DFT results

r²SCAN gives TaYO4 [#115] (remark: without LO-TO splitting) a highest optical phonon frequency at Γ of 677 cm⁻¹. When TaYO4 (C2/c) is measured, the highest zone-centre phonon is 825 cm⁻¹ (powder, Raman at room temperature).

GFN1-xTB (tight binding) gives Ga2Al4SbAs5 [P3m1] (remark: without LO-TO splitting) a highest optical phonon frequency at Γ of 397 cm⁻¹.

PET-MAD-S 1.6 (machine-learned potential) predicts that ordered HgS0.2Te0.8 [#139] (remark: without LO-TO splitting) has a highest optical phonon frequency at Γ of 187 cm⁻¹.

r²SCAN gives BaGa2 [P4/nmm] (remark: without LO-TO splitting) a highest optical phonon frequency at Γ of 174 cm⁻¹.

SevenNet-0+D3(BJ) (machine-learned potential) predicts that AlInCu2O4 [#12] (remark: without LO-TO splitting) has a highest optical phonon frequency at Γ of 686 cm⁻¹.

PBE predicts that ordered Cs0.5Na0.5F [#166] (+1% (0001) biaxial strain) (remark: without LO-TO splitting) has a highest optical phonon frequency at Γ of 250 cm⁻¹.

CHGNet 0.3.0 (machine-learned potential) predicts that GaBAs2 [R3m] (-1% biaxial strain in the (10-10) plane) (remark: without LO-TO splitting) has a highest optical phonon frequency at Γ of 476 cm⁻¹.

SCAN predicts that h-BN-type MgO (remark: without LO-TO splitting) has a highest optical phonon frequency at Γ of 557 cm⁻¹. As measured, MgO (rocksalt, Fm-3m) has a highest zone-centre phonon of 396.5 cm⁻¹ (single crystal, 295 K, infrared reflectance).

r²SCAN predicts that Si-I (remark: without LO-TO splitting) has a highest optical phonon frequency at Γ of 519 cm⁻¹. When it is measured, the highest zone-centre phonon is 521 cm⁻¹ (at room temperature, by Raman spectroscopy).

PBEsol predicts that zincblende CdS [#216] ([001] axis strained uniaxially by +1.5%) (remark: without LO-TO splitting) has a highest optical phonon frequency at Γ of 237 cm⁻¹. Experiment gives CdS (F-43m) a highest zone-centre phonon of 246 cm⁻¹ (film, 4.1 nm, 100 K, in situ resonant Raman).

SevenNet-0 (machine-learned potential) predicts that GeLaYO4 [#107] (remark: without LO-TO splitting) has a highest optical phonon frequency at Γ of 571 cm⁻¹.

MACE-MPA-0 (machine-learned potential) predicts that Ti2LiTe4 [#227] (remark: without LO-TO splitting) has a highest optical phonon frequency at Γ of 363 cm⁻¹.